formula & space group & system & theory & V/N [A^3/atom] & experiment \\
\hline
Zr$_4$Pd$_2$N & Fd$\bar{3}$m, No. 227 & - & r2SCAN & 17.4 & - \\
AgZn7In16O32 & P-43m & - & r2SCANh & 12.7 & - \\
Zn4Fe4CrRh3O16 & C2/m & - & HSE06 & 10.7 & - \\
Ti$_2$Ta$_3$Mo$_4$ & I4/mmm, No. 139 & - & LDA & 15.7 & - \\
Cu$_2$ZnSnTe$_2$Se$_2$ & P1, No. 1 & NSP calculation & r2SCAN+rVV10 & 25.4 & - \\
La$_2$IrSi$_3$ & P6/mmm, No. 191 & - & r2SCAN & 21.7 & - \\
strontium pyrotantalate & Cmcm, No. 63 & - & r2SCAN & 14.0 & Sr2Ta2O7 (Cmc21): volume = 13.84 Å³/atom (diffraction) \\
BaEuF$_5$ & C2/c, No. 15 & - & r2SCAN & 15.5 & - \\
FeCo3Ni3 & R3 & - & r2SCAN & 10.8 & - \\
cubic Zn$_2$Ti$_3$O$_8$ & - & - & HSE06 & 11.3 & - \\
UCu$_2$Si$_2$ & I4/mmm, No. 139 & - & r2SCAN & 15.8 & volume = 15.75 Å³/atom (diffraction) \\
Hg$_2$Ge$_2$As$_3$P & C2, No. 5 & - & r2SCAN+rVV10 & 24.3 & - \\
WC-type VN & P-6m2 & - & r2SCAN & 8.5 & VN (Fm-3m): volume = 8.79 Å³/atom (diffraction) \\
CaMg$_2$Bi$_2$ & P$\bar{3}$m1, No. 164 & - & r2SCAN+rVV10 & 29.7 & volume = 29.76 Å³/atom (diffraction) \\
AgCuCdSiS$_4$ & Pc, No. 7 & - & r2SCAN & 20.6 & - \\
MgGa$_2$SnN$_4$ & Pmn2$_1$, No. 31 & - & r2SCAN & 12.6 & - \\
ZnTi$_4$N$_3$ & P6$_3$/mmc, No. 194 & - & LDA & 10.7 & - \\
SrCd$_2$P$_2$ & P$\bar{3}$m1, No. 164 & - & r2SCAN & 24.0 & - \\
Cu$_2$InGaO$_4$ & P$\bar{3}$m1, No. 164 & - & r2SCAN & 12.3 & - \\
CuRhSnS$_4$ & P4$_1$22, No. 91 & - & r2SCAN+rVV10 & 18.4 & - \\
Sc$_7$HfB$_{16}$ & P6/mmm, No. 191 & - & r2SCAN & 10.0 & - \\
BaCoSi$_2$ & Cmcm, No. 63 & - & r2SCAN & 20.8 & - \\
rutile TaO2 & P42/mnm & - & r2SCAN & 11.7 & TaO2 (I41/a): volume = 11.31 Å³/atom (diffraction) \\
V$_3$PdCu & P4/nmm, No. 129 & - & r2SCAN & 13.4 & - \\
HgS$_2$ & Pbca, No. 61 & - & HSE06 & 25.8 & - \\
BiIn$_2$S$_4$ & Imma, No. 74 & - & r2SCAN+rVV10 & 25.6 & - \\
MnCuGa & Imma, No. 74 & - & r2SCAN & 13.8 & - \\
Cu$_8$Ga$_7$MoO$_{16}$ & P1, No. 1 & - & r2SCANh & 11.7 & - \\
SnHgCu$_{2}$SeS$_{3}$ & Cm, #8 & - & r2SCAN & 22.1 & - \\
AgCdGaSe$_3$ & Cm, No. 8 & - & HSE06 & 26.5 & - \\
CaPd$_2$Ag & I4/mmm, No. 139 & - & PBEsol & 17.3 & - \\
Mg$_2$HgS$_3$ & Fdd2, No. 43 & - & r2SCANh & 23.6 & - \\